Computed values

* PbTiO3 [R3c]: GGA-PBEsol E_onset (α = 10 μm⁻¹) 3.118 eV, optical reflectivity at a wavelength of 589 nm 25.25 %, refractive index at 589 nm 3.020, Im(ñ) at 589 nm 0.003, refractive index at 193 nm 2.515, Im(ñ) at 193 nm 2.071 [experiment: PbTiO3 (tetragonal, P4mm): refractive index = 2.75 (at 589 nm)]
* CoNiSi2 [P21]: LDA (VWN) average DOS within approximately ±0.2 eV of the Fermi level 0.404 states/eV per atom
* Sr3Ga2Se6 [I4/mmm]: MACE-MPA-0 (machine-learned potential) (remark: without LO-TO splitting) top zone-centre optical mode 273 cm^-1
* tetragonal LuNi2Ge2 [I4/mmm]: GGA-PBEsol formation energy from the elements -0.69 eV/atom
* orthorhombic CrSiO3 [Pmma]: DD-r²SCANH (remark: not the ground state) net magnetic moment μ 0.80 μB per atom
* tetragonal Au2CdZn [I4/mmm]: LDA (VWN) computed bandgap 0.00 eV
* orthorhombic CdHgSSe [Ima2]: r²SCAN average volume per atom 27.5 Å³ per atom
* L11 PtCu, uniaxial strain ε = -0.5% along [11-20]: r²SCAN average DOS within approximately ±0.2 eV of the Fermi level 0.388 states/eV per atom, mean magnitude of the group velocity on the Fermi surface 8.065 10⁵ m/s, E(ε) − E(0) 0.320 meV atom⁻¹, stress along the uniaxial loading direction (positive for tension) -1.361 GPa
* tetragonal CdZn4SSe4 [I-4m2]: PET-OMat-S (machine-learned potential) formation energy from the elements -0.70 eV/atom
* monoclinic C4H8N2S2 [C2/c], at a pressure of 2 GPa: r²SCAN+D3(BJ) average volume per atom 8.4 Å³ per atom [experiment: C4H8N2S2 (C2/c) at ambient pressure: volume = 9.57 Å³/atom (273 K, diffraction)]
* hexagonal Ru9Pt [P-6m2]: MACE-MPA-0 (machine-learned potential) lowest optical phonon frequency at Γ (imaginary shown as negative) 51.25 cm^-1
* orthorhombic HCl (hydrogen chloride) [Pnma], at a pressure of 1.5 GPa: DD-RSH-CAM computed min. direct gap 9.402 eV
* Ti3Ag2Al [P4/mmm]: PET-OMat-S (machine-learned potential) GH 43.82 GPa, Young's modulus (Voigt–Reuss–Hill average) 115.4 GPa, elastic tensor component C11 141.7 GPa, elastic tensor component C12 77.79 GPa, elastic tensor component C13 89.42 GPa, elastic tensor component C33 154.0 GPa
* rhombohedral Cd3Zn5Se4Te4 [R3m]: Stillinger-Weber (force field) incompressibility 58 GPa
* GeSi6C [Amm2], -0.75% uniaxial strain along [001]: optB86b-vdW computed bandgap 0.00 eV
* WPbO4 [P213]: optB86b-vdW orientationally averaged effective hole mass (harmonic average) 4.356 m_0
* orthorhombic K2CuC2O6 [Fdd2]: PBEsol+DMFT long-time d-shell moment in the paramagnet (maximum over sites) 0.839 Bohr magnetons, max. d-shell μ_inst 0.929 Bohr magnetons
* monoclinic Li8Se3SO16 [P2]: DFT-LDA computed min. direct gap 3.798 eV
* trigonal Gd2Pd6In [P-3m1]: LDA+U net magnetic moment μ 1.59 μB per atom
* rhombohedral Rb2KCu3Sb2 [R-3m]: HSE E_onset (α = 10 μm⁻¹) 2.596 eV, optical reflectivity at a wavelength of 589 nm 25.57 %, refractive index at 589 nm 3.046, Im(ñ) at 589 nm 0.030, refractive index at 193 nm 1.136, Im(ñ) at 193 nm 1.359
* orthorhombic Al4PAs3 [Amm2]: r²SCAN average volume per atom 22.2 Å³ per atom
* tetragonal CaCu2Sn2 [I4/mmm]: PET-OMat-S (machine-learned potential) (remark: without LO-TO splitting) top zone-centre optical mode 181 cm^-1
* trigonal Hg3Zn5S5Se3 [P3m1], under biaxial strain of -1% in the (0001) plane: GGA-PBEsol average volume per atom 22.3 Å³ per atom
* Rb2PdSSe [C2/m], C2/m order with 100% unlike pairs: GGA-PBEsol average volume per atom 27.1 Å³ per atom
* tetragonal NdCuGa3 [I4mm]: HSE net magnetic moment μ 0.62 μB per atom
* monoclinic CdI3 [C2]: rev-vdW-DF2 effective mass of electrons 0.74 m_0
* tetragonal Ta8AlP3 [P422]: SevenNet-l3i5 (machine-learned potential) average volume per atom 16.0 Å³ per atom
* C13H10N4O5 [C2]: PBE0 computed min. direct gap 3.703 eV
* orthorhombic Nb6Ni3Pt [Amm2], at a pressure of 8 GPa: GGA-PBEsol average DOS within approximately ±0.2 eV of the Fermi level 0.686 states/eV per atom
* Ti7CoCu8 [Pmm2]: MACE-MPA-0 (machine-learned potential) GH 49.22 GPa, Young's modulus (Voigt–Reuss–Hill average) 131.9 GPa, VRH Poisson's ratio 0.340, longitudinal wave velocity of the polycrystalline aggregate 5.515 km s⁻¹, S-wave velocity of the polycrystalline material 2.719 km s⁻¹, ΘD (elastic) 376.5 K
* trigonal HfZr2S4Se2 [P-3m1]: HSEsol computed min. direct gap 1.968 eV, optical transition energy (median) 4.723 eV
* tetragonal SrPd2Pb2 [P4/nmm], using the SrPd2Sn2 cell parameters: r²SCAN avg. NN distance rNN 2.826 angstrom, average distance from the Pb site to its first coordination shell 2.694 angstrom